First-principles data

B2 TiOs in Pm-3m
functional: r2SCAN0
cell parameter a: 3.068 Å
experimental value: a = 3.08 Å (diffraction)

enargite-type Cu3PS4, based on the r2SCAN crystal structure
functional: DD-RSH-CAM with spin-orbit coupling
calculated Eg: 2.6 eV

rock-salt PbSe in Fm-3m
functional: B3LYP
ε_inf: 14.6
experimental value: electronic permittivity 24 (cubic)

BaV2O6·H2O in P212121
functional: RPBE
remark: it relaxed far from the starting structure
formation energy per atom: -2.2 eV per atom

rhodochrosite (MnCO3) in R-3c
functional: r2SCAN+U, Reuss's bound, as under hydrostatic pressure
K0: 105 GPa
experimental value: bulk modulus 107 GPa (calcite structure, powder, 300 K, high-pressure energy-dispersive XRD)

alpha-F2HK
functional: DFT-r2SCAN
remark: the highest of several in any direction
wavenumber of the LO mode at the zone centre: 1785 1/cm

B2 MgY
functional: r2SCAN+rVV10
second-order elastic constant C33: 59.9 GPa
second-order elastic constant C44: 44.5 GPa
second-order elastic constant C66: 44.5 GPa
experimental value: C44 39 GPa

Al2Ca3O12Si3 garnet
functional: rev-vdW-DF2
second-order elastic constant C33: 306 GPa
second-order elastic constant C44: 97.5 GPa
second-order elastic constant C66: 97.5 GPa
experimental value: C44 102.9 GPa (grossular garnet, single crystal, 300 K)